At the DFT-HSE06 level, NaLi$_2$O$_9$ [Imm2, no. 44] shows a volume of 10.6 Å³/atom. At the MS-PBEl level, In2Ga2AsP2Sb [P2] (+1% biaxial strain in the (100) plane) (remark: doubtful: the gap is so narrow that the bands may be crossed or inverted) shows a calculated band gap of 0.06 eV. According to DFT-r2SCAN, Sc2PBi [P63/mmc] has a formation energy of -1.26 eV/atom. According to DD-RSH-CAM, BaMgAsCl [P4/nmm, no. 129] has a calculated smallest direct gap of 2.611 eV. At the r²SCAN+D3(BJ) level, LuInO$_3$ [P2$_1$/m, no. 11] shows a static dielectric constant of 9.5. At the DFT-HSE06 level, YRu$_2$GeSi [I4mm, no. 107] ((001) plane strained biaxially by +1%) shows a volume of 17.1 Å³/atom. At the DFT-PBEsol level, In$_4$Al$_2$NSb$_5$ [Pm, no. 6] shows a density of states within about 0.4 eV of the Fermi level of 0.177 states/eV per atom, a shear modulus (Hill average) of 20.26 GPa, a Young's modulus (Hill average) of 53.68 GPa, a Poisson's ratio (Hill average) of 0.325, a longitudinal speed of sound in a polycrystal of 3.784 km/s and a transverse speed of sound in a polycrystal of 1.928 km/s. At the GW (G0W0@PBE) level, In$_4$AlPAs$_4$ [Imm2, no. 44] (external pressure of 1.5 GPa) shows a calculated band gap of 0.94 eV. At the DFT-r2SCAN level, ordered Hf$_{0.5}$Ti$_{0.5}$O$_2$ [C2/m, no. 12] shows a lowest optical phonon at the zone centre (negative if imaginary) of 48.62 cm⁻¹. Measurements on unstrained CdZnSe2 (alloy, F-43m) find a band gap of 2.1 eV (experimental value quoted from Adachi's 2009 compilation). At the mTASK level, CdZnSe2 [R3m] (+2% biaxial strain in the (0001) plane) shows a calculated smallest direct gap of 2.317 eV. At the DFT-PBEsol level, RbCsSb2STe3 [P1, triclinic] shows a longitudinal speed of sound in a polycrystal of 1.959 km/s, a transverse speed of sound in a polycrystal of 1.051 km/s and an elastic Debye temperature of 102.1 K. At the SevenNet-0 (machine-learned potential) level, LuTaO4 [Cmcm] (remark: without LO-TO splitting) shows a highest zone-center phonon frequency of 888 cm-1. At the DFT-PBEsol level, Ca$_3$Sc$_2$Os [P4/mmm, no. 123] (remark: without LO-TO splitting) shows a highest zone-center phonon frequency of 294 cm-1. According to PET-OMat-S (machine-learned potential), B$_5$PAs$_2$Sb$_2$ [Imm2, no. 44] has a bulk modulus of 116 GPa. At the r²SCAN+rVV10 level, ordered Sn$_{0.5}$Ge$_{1.5}$O$_3$ [R3, no. 146] (external pressure of 0.5 GPa) shows a volume of 14.0 Å³/atom. According to rMS-RPBEl, V$_4$W [R$\bar{3}$m, no. 166] has a calculated band gap of 0.00 eV.